* ordered AgCd₀.₅Zn₁.₅GaS₄ (P1, #1): HSE06 hybrid DFT calculated minimum vertical band gap 2.667 eV
* PbCd₂ZnSe₄ (P1, #1): DFT (PBEsol) direction-averaged hole mass mh (harmonic mean) 0.640 mₑ
* Zr₉Pd₁₁ (I4/m, #87), at a pressure of 4 GPa: r2SCAN meta-GGA average volume per atom 18.0 Å³ per atom
* Ti₂Mo₂C₃ (R-3m, #166): PET-OMat-S (machine-learned potential) G_Hill 65.80 GPa, Hill-averaged Young's modulus 177.2 GPa, single-crystal elastic constant C11 380.9 GPa, single-crystal elastic constant C12 159.6 GPa, single-crystal elastic constant C13 129.2 GPa, single-crystal elastic constant C33 218.3 GPa
* ordered Y₂Se₀.₅Te₂.₅ (C2/m, #12), under biaxial strain of +2.4% in the (010) plane: HSE06 hybrid DFT calculated minimum vertical band gap 0.434 eV, E_strain 8.131 meV per atom, mean in-plane stress σ∥ (positive = tensile) 1.536 GPa
* rhombohedral Bi2Se3 (R-3m): r2SCAN+D3(BJ) average volume per atom 29.0 Å³ per atom [experimental value: volume 28.38 Å³/atom (diffraction)]
* PbSn₂HgS₄ (P2/m, #10): DFT (PBEsol) E_form -0.37 eV/atom
* WV₂SnS₈ (P2/m, #10): rVV10 E_form -0.69 eV/atom
* CoCu (R-3m), at 10 GPa: r2SCAN meta-GGA DOS within ~0.2 eV of EF 0.528 states/eV per atom, ⟨vF⟩ 5.323 10⁵ m/s, spin polarization ratio near the Fermi energy -49.44 %, max. atomic spin moment ms 1.829 μ_B
* Pd₂Ni₃B₂ (C2/m, #12): PET-OMat-S (machine-learned potential) lowest ω_opt(Γ) (< 0 if imaginary) 124.6 cm^-1
* monoclinic CdSiO₃: HSE06 hybrid DFT average electron effective mass 0.39 mₑ
* RbNiO₆I (P312, #149), at a pressure of 3 GPa: DFT (PBEsol) strong-absorption edge at α = 10 × 10⁴ cm⁻¹ 1.592 eV, optical reflectivity at a wavelength of 589 nm 21.27 %, real refractive index (589 nm) 2.458, k (589 nm) 0.729, real refractive index (193 nm) 1.177, k (193 nm) 0.209